Computed values

With HISS, we obtain for tetragonal FePt<sub>2</sub>Ni (P4/mmm) (-1.5% biaxial strain parallel to (001)) a near-Fermi-level density of states (DOS, window half-width ≈ 0.2 eV) of 0.209 states/eV per atom, a spin polarisation in the vicinity of the Fermi level of -20.38 % and a largest single-site spin moment (m<sub>max</sub>) of 3.753 Bohr magnetons. With MACE-MPA-0 (machine-learned potential), we obtain for monoclinic Hf<sub>2</sub>TiSe<sub>4</sub>Te<sub>2</sub> (Cm) (remark: doubtful: it includes the strain energy of another functional's geometry) an E<sub>f</sub> of -1.1 eV atom⁻¹. Calculations on orthorhombic Cs<sub>2</sub>TlBr<sub>3</sub> (Immm) with mBEEF yield an E<sub>f</sub> of -1.7 eV atom⁻¹. With RPA@r²SCAN, we obtain for monoclinic Ni<sub>4</sub>AuIn (C2/m) an E<sub>f</sub> of 0.0 eV atom⁻¹. Calculations on monoclinic Sc<sub>5</sub>Pb<sub>4</sub> (C2/m) with DFT-HSE06 yield an E<sub>f</sub> of -0.5 eV atom⁻¹. Calculations on La4FeCuCo2Ge8 (Cm) with MS-B86bl yield a near-Fermi-level density of states (DOS, window half-width ≈ 0.4 eV) of 0.516 states/eV per atom. Calculations on tetragonal Y<sub>2</sub>Fe<sub>2</sub>O<sub>5</sub> (P4<sub>2</sub>/m) with PET-OMat-S (machine-learned potential) (remark: without LO-TO splitting) yield an ω<sub>max</sub>(Γ) of 608 cm^-1. Calculations on C40 WSi<sub>2</sub> (-0.8% uniaxial strain parallel to [1-100]) with DFT-r2SCAN yield a V/N of 13 Å³/atom. In experiments on unstrained WSi2 (I4/mmm), the volume is 13.48 Å³/atom (diffraction). With GAM, we obtain for rhombohedral Co<sub>2</sub>Pt<sub>2</sub>Rh<sub>3</sub> (R3m) (in the Co<sub>2</sub>Pt<sub>2</sub>Cu<sub>3</sub> lattice) a near-Fermi-level density of states (DOS, window half-width ≈ 0.2 eV) of 1.295 states/eV per atom, a spin polarisation in the vicinity of the Fermi level of -13.85 % and a largest single-site spin moment (m<sub>max</sub>) of 1.993 Bohr magnetons. With DFT-PBEsol, we obtain for cubic WIrCoCu (F-43m) a V/N of 13 Å³/atom. Calculations on orthorhombic BaRu<sub>2</sub>Ga<sub>5</sub> (Immm) with DFT-r2SCAN yield a mass density of 6.801 g/cc, an average nearest-neighbor distance of 2.568 angstrom, a cell parameter a of 4.301 angstrom, a unit-cell parameter b of 7.113 angstrom, a lattice parameter c of 10.98 angstrom and a mean distance d<sub>avg</sub> of the 7 nearest atoms from the Ru site of 2.503 angstrom. Calculations on tetragonal Mn<sub>2</sub>Fe<sub>3</sub>Co<sub>5</sub> (P4/mmm) (under an applied pressure of 12 GPa) with DFT-PBEsol yield a magnetic moment per atom of 0.7 μB/atom.